With PBE, we obtain for CaF₄Zn (space group Cmmm) a volume of 14.2 Å³ per atom. As measured, CaF4Zn (I41/a) has a volume of 13.00 Å³/atom (diffraction).

Calculations on Mo (space group Im-3m) (+2.4% uniaxial strain along [111]) with PBEsol yield a volume of 15.4 Å³ per atom. In experiments on unstrained Mo (Im-3m), the volume is 15.59 Å³/atom (diffraction).

With WC, we obtain for InAlTe3 (space group R-3) a volume of 29.7 Å³ per atom.

With PBEsol+U, we obtain for FeAlO3 (space group R32) (at 6 GPa) a volume of 9.0 Å³ per atom. In experiments on FeAlO3 (Pna21) at ambient pressure, the volume is 9.85 Å³/atom (298 K, diffraction).

Calculations on ordered FeSe₀.₅Te₀.₅ (space group P4/nmm) with PBE+D3(BJ) yield a volume of 18.8 Å³ per atom.

With vdW-DF-C09, we obtain for Ru5Ir (space group R32) (-2% uniaxial strain along [11-20]) a volume of 13.4 Å³ per atom.

With r²SCAN, we obtain for Sb₇Sn (space group R3̄) a volume of 30.2 Å³ per atom.

With r²SCAN, we obtain for AuLiO (space group Fddd) a volume of 12.9 Å³ per atom.

With MACE-MPA-0+D3(BJ) (machine-learned potential), we obtain for O₁₀Ta₃V (space group Pm) (under 8 GPa) a volume of 11.5 Å³ per atom.

With PBEsol, we obtain for wurtzite InN (space group P63mc) (+0.8% uniaxial strain along [0001]) a volume of 15.5 Å³ per atom. In the lab, unstrained InN (P63mc) shows a volume of 15.39 Å³/atom (diffraction).

With PET-OMAD-S (machine-learned potential), we obtain for rock-salt ScN (space group Fm-3m) a volume of 11.1 Å³ per atom. Measurements on it find a volume of 11.39 Å³/atom (diffraction).

With SevenNet-0 (machine-learned potential), we obtain for rock-salt SbSc (space group Fm3̄m) a volume of 25.8 Å³ per atom. Experiment gives it a volume of 25.05 Å³/atom (diffraction).